Simulation summary

Task: estimate the revPBE result for L12 Fe₃Pt (No. 221).
Answer: net magnetic moment μ 2.17 Bohr magnetons per atom
Experimentally, it has a saturation moment per atom of 2.2 μB (Cu3Au (L1_2) type, ordered, extrapolated to 0 K, magnetization).

Q: What does PBE give for La₂ScAlN₄ (No. 160) (remark: doubtful: it includes the strain energy of another functional's geometry)?
A: The formation enthalpy is -1.12 eV/atom.

Q: What does LDA give for Na3Bi (Fm-3m) (at 2 GPa)?
A: The computed energy band gap is 0.00 eV.
Experimentally, Na3Bi (P63/mmc) has a band gap of 0.3 eV (film, 2 layers, 5 K, scanning tunnelling spectroscopy).

Task: estimate the HSE06@PBE result for perovskite potassium zinc fluoride (uniaxially strained by -1% along [001]).
Answer: computed energy band gap 6.28 eV

Task: estimate the rev-vdW-DF2 result for VSnS₂Se₂ (No. 156) ((0001) plane strained biaxially by -1.6%).
Answer: net magnetic moment μ 0.17 Bohr magnetons per atom

Q: What does PET-OMat-S (machine-learned potential) give for ordered AlP₀.₂As₀.₈ (No. 160)?
A: The bulk modulus B is 70 GPa.

Task: estimate the HSE06@PBE result for Re₂O₄Cl₅ (No. 1) ((001) plane strained biaxially by -0.75%).
Answer: net magnetic moment μ 0.09 Bohr magnetons per atom

Task: estimate the rSCAN result for PtNiSi (No. 194).
Answer: density of states at the Fermi level 0.489 states/eV per atom